We ran DFT-PBE on ilmenite-type silver bismuthate and found that its magnetic moment per atom is 0.00 Bohr magnetons per atom.
When Mn2O3 (Pmma) is calculated with DFT (r2SCAN), the site magnetic moment (max.) is 3.85 μ_B, the μ_0M is 0.00 T, the absolute spin polarisation at the Fermi level is 0.0 % and the min(E_non-FM) − E_FM is -58 meV per magnetic atom. In the lab, Mn2O3 (Pbca) shows an ordered moment of 3.3 μB (for Mn, 2 K, neutron powder diffraction).